{"compound": "In5AlN6", "space_group": "P31m, #157", "method": "GFN1-xTB (tight binding)", "cell volume per atom [Å^3/atom]": 16.5}
{"compound": "CeRu2Si2", "space_group": "I4/mmm, #139", "method": "LDA", "calculated band-gap energy [eV]": 0.00, "measured": "band gap 0 eV (a metal, no gap)"}
{"compound": "ScZnAlO4", "space_group": "R3m", "system": "-3.6% biaxial strain in the (0001) plane", "method": "PBEsol", "strain-induced change in total energy [meV/atom]": 30.25, "direction-averaged in-plane stress σ_ip (positive for tension) [GPa]": -13.34}
{"compound": "NbWSi4", "space_group": "C2/m, #12", "system": "+1.5% uniaxial strain along [010], other dimensions held", "method": "PBE", "density of states N(E) averaged over approximately E_F ± 0.2 eV [states/eV per atom]": 0.261, "strain-induced change in total energy [meV/atom]": 2.896, "applied uniaxial stress (σ > 0 for tension) [GPa]": 4.536}
{"compound": "MgZn5O6", "space_group": "P31m, #157", "method": "GLLB-SC", "calculated band-gap energy [eV]": 2.90}
{"compound": "Ag2ZnSiSe4", "space_group": "I-4", "system": "+1% uniaxial strain along [100]", "method": "PBE", "electron band mass [mₑ]": 0.10}
{"compound": "AgSbSeTe", "space_group": "P3m1, #156", "system": "+1% biaxial strain in the (0001) plane", "method": "MACE-MPA-0 (machine-learned potential)", "strain-induced change in total energy [meV/atom]": 1.159, "direction-averaged in-plane stress σ_ip (positive for tension) [GPa]": 0.683}
{"compound": "Hf2ZrSnO8", "space_group": "P-42m, #111", "method": "PBEsol", "calculated band-gap energy [eV]": 3.75}
{"compound": "Ti3HfO8", "space_group": "Pm", "method": "r²SCAN", "crystallographic density D_x [g cm⁻³]": 3.550, "mean nearest-neighbour (NN) spacing [angstrom]": 1.860, "unit-cell edge length a [angstrom]": 6.051, "b-axis lattice constant [angstrom]": 3.807, "unit-cell parameter c [angstrom]": 9.142, "lattice parameter β (conventional cell) [°]": 90.80}
{"compound": "FeCoMn2", "space_group": "Fm-3m", "method": "PBEsol", "remark": "doubtful", "density of states N(E) averaged over approximately E_F ± 0.2 eV [states/eV per atom]": 0.983, "avg. Fermi velocity v_F [10⁵ m/s]": 2.533, "spin polarization P close to the Fermi level [%]": 76.27, "largest on-site spin moment [μB]": 2.290}
{"compound": "PbZnSeTe", "space_group": "R3m", "method": "SevenNet-0 (machine-learned potential)", "remark": "without LO-TO splitting", "maximum zone-center phonon frequency (no LO-TO splitting) [cm^-1]": 165}
{"compound": "In6AlAs7", "space_group": "I-4m2, #119", "system": "-4.5% uniaxial strain along [110], other dimensions held", "method": "PBEsol", "strain-induced change in total energy [meV/atom]": 14.74, "applied uniaxial stress (σ > 0 for tension) [GPa]": -3.905}